Calculated properties

- rhombohedral Ba$_{2}$BiSbO$_{6}$ (space group R$\bar{3}$), biaxial ε$_{∥}$ = -2%, (0001) plane: HSE06 computed E$_{g}$^dir 3.998 eV
- tetragonal Ga$_{3}$BP$_{4}$ (space group P$\bar{4}$m2): PBEsol (remark: without LO-TO splitting) highest Γ-point phonon frequency 635 cm^-1
- orthorhombic Hf$_{3}$BN$_{2}$ (space group Immm), biaxial ε$_{∥}$ = -0.75%, (001) plane: PBEsol lowest zone-centre optic mode frequency (negative when imaginary) 129.0 cm^-1
- 3R-molybdenum diselenide: optPBE-vdW (remark: without LO-TO splitting) highest Γ-point phonon frequency 334 cm^-1 [lab value: MoSe2 (bilayer, P63/mmc): highest zone-centre phonon 354 cm⁻¹ (few layers, 2 layers, 4 K, near-resonant Raman)]